Computed values

Compound & Symmetry & Case & expt. & Method & Remark & Result \\
\hline
MnP-type palladium monogermanide & Pnma, no. 62 & - & - & PET-MAD-S 1.6 (machine-learned potential) & - & formation energy -0.4 eV per atom \\
SrAuSi3 & I4mm & - & - & DFT-PBE & - & density of states within about 0.2 eV of the Fermi level 0.270 states/eV per atom \\
ScYAlN3 & P3m1 & (11-20) surface, 6.3 Å film & - & DFT-PBE & doubtful: it includes the strain energy of another functional's geometry & surface energy 1.8 J/m² \\
HfTa$_2$Ge$_2$Si$_4$(001) & C222, no. 21 & t$_{film}$ = 13.4 Å & - & DFT-PBEsol & - & mean distance to the nearest neighbour 2.610 Å; distance between the film's outermost nuclei 11.42 Å; shortest distance between two atoms 2.570 Å \\
fluorite-type Al$_2$Cu & - & neutral vacancy on the aluminum sublattice, Al-rich limit, 24-atom supercell & - & DFT-PBEsol & doubtful & formation energy 2.1 eV \\
TlAlPAs & P3m1, no. 156 & neutral vacancy on the thallium sublattice, 36-site supercell & - & DFT-HSE06 & - & net spin moment of the cell 1 μB; largest spin moment on one atom 0.057 μB \\
CsK$_3$Ag$_4$Ti$_2$Te$_8$ & Amm2, no. 38 & - & - & DFT-r2SCAN & - & electron effective mass 1.02 electron masses \\
InAlSb2 & R3m & (11-20) surface, 9.1 Å film & - & HSE06@PBE & - & electron affinity 3.6 eV \\
rock-salt AgCl & Fm-3m & - & volume 21.33 Å³/atom (diffraction) & PET-OMAD-S+D3(BJ) (machine-learned potential) & - & volume 19 Å³ per atom \\
GaAlP$_2$(11$\bar{2}$0) & P3m1, no. 156 & t$_{film}$ = 7.7 Å & - & DFT-PBEsol & - & electron affinity 4.0 eV \\
Ni$_2$AsSb & P$\bar{6}$m2, no. 187 & neutral arsenic-on-nickel antisite defect, 32-site supercell & - & DFT-PBEsol & - & density of states within about 0.4 eV of the Fermi level 0.577 states/eV per atom \\
HZO & I4$_1$/a, no. 88 & neutral vacancy on the zirconium sublattice, 24-atom supercell, referenced to the pure elements & - & WC & doubtful: it includes the strain energy of another functional's geometry & formation energy 16.7 eV \\
InGaAl2N4 & Pm & - & - & PBE+D3(BJ) & - & theoretical band gap 1.7 eV \\
6H-zinc sulphide & - & neutral zinc-on-sulfur antisite defect (site 1 of 3), 36-site supercell & - & optB88-vdW & doubtful: the moment doesn't fit the electron count, so bands are partly filled on this k-mesh & net spin moment of the cell 1.859 μB; largest spin moment on one atom 0.242 μB \\
Al$_2$CS(11$\bar{2}$0) & R3m, no. 160 & t$_{film}$ = 5.2 Å & - & DFT-PBEsol & - & mean distance to the nearest neighbour 1.999 Å; distance between the film's outermost nuclei 3.812 Å; shortest distance between two atoms 1.855 Å \\
beta-Ga2O3 & C2/m & - & band gap 4.87 eV (single crystal) & DFT-PBE & - & theoretical band gap 2.0 eV \\
tungsten diselenide & P6$_3$/mmc, no. 194 & biaxially strained by -4.5% in the (0001) plane & unstrained WSe2 (2H, P63/mmc): band gap 1.2 eV & PBE0 & - & theoretical widest gap near the Fermi level 1.927 eV; theoretical gap between filled and empty levels 1.927 eV \\
Ba2YTaO6 & Fm-3m & (110) surface, 9.0 Å film & - & DFT-r2SCAN & doubtful: it includes the strain energy of another functional's geometry & surface energy 1.5 J/m² \\
LiTi$_3$S$_6$ & P$\bar{3}$m1, no. 164 & neutral lithium-on-titanium antisite defect (site 2 of 2), 30-site supercell & - & AM05 & - & density of states within about 0.4 eV of the Fermi level 0.311 states/eV per atom \\
layered lithium niobite(11$\bar{2}$0) & - & t$_{film}$ = 7.3 Å & - & DFT-PBEsol & - & ionization energy 3.1 eV \\
GeSi$_3$C$_4$ & P3m1, no. 156 & indium dopant on a silicon site (site 2 of 3), 16.7% In doping & - & PBE0 & doubtful & net spin moment of the cell 0.121 μB; largest spin moment on one atom 0.068 μB \\
HfZr & P$\bar{6}$m2, no. 187 & molybdenum dopant on a hafnium site, substituted fraction x = 1/18 & - & DFT-PBEsol & - & lattice constant a 3.157 Å; lattice constant c 5.047 Å; mean distance from the doped site to its 12 nearest neighbours 3.092 Å; change in volume per atom -1.037 % \\
PtFe & - & (110) film, about 8 Å thick & - & WC & - & density of states within about 0.2 eV of the Fermi level 1.094 states/eV per atom; spin polarisation near the Fermi level -56.75 %; largest spin moment on one atom 3.188 μB \\
GaAl$_2$P$_2$As & Imm2, no. 44 & neutral oxygen interstitial defect, 30-site supercell & - & DFT-PBEsol & - & theoretical widest gap near the Fermi level 1.440 eV; theoretical gap between filled and empty levels 1.440 eV \\
CsRb$_3$Au$_4$ & Im$\bar{3}$m, no. 229 & - & - & DFT (LDA) & - & shear modulus (Hill average) 9.30 GPa; Young's modulus (Hill average) 24.48 GPa; highest zone-centre vibration of the computed cell 92.85 cm⁻¹; energy of mixing from CsAu and RbAu in the Pm-3m structure 5.537 meV/atom; Poisson's ratio (Hill average) 0.317; longitudinal speed of sound in a polycrystal 2.091 km/s \\
Si$_3$Ge$_2$C$_3$(110) & Fmm2, no. 42 & t$_{film}$ = 11.9 Å & - & PET-OMAD-S (machine-learned potential) & - & surface energy 1.7 J/m² \\
Hg3SeTe2 & P3m1 & (11-20) surface, 6.8 Å film & - & DFT-PBEsol & - & electron affinity 4.3 eV \\
AuIn & P4/mmm, no. 123 & - & - & DFT-r2SCAN & - & density of states within about 0.2 eV of the Fermi level 0.281 states/eV per atom; mean Fermi velocity 12.27 10⁵ m/s \\
niobium indium carbide MAX phase & - & neutral vacancy on the indium sublattice, 32-site supercell & - & DFT-PBE & - & density of states within about 0.4 eV of the Fermi level 0.475 states/eV per atom \\
InAlAsSb(11$\bar{2}$0) & P3m1, no. 156 & t$_{film}$ = 8.6 Å & - & DFT-r2SCAN & - & electron affinity 3.8 eV \\
ZnSnI$_6$ & - & atomically thin sheet & - & DFT-PBEsol & - & ionization energy 6.1 eV \\
Zn4SeS3 & P-43m & - & - & DFT-PBEsol & - & density 4.532 g/cm³; mean distance to the nearest neighbour 2.341 Å; lattice constant a 5.429 Å; mean distance from Se to its 4 nearest neighbours 2.413 Å; mean distance from S to its 4 nearest neighbours 2.331 Å \\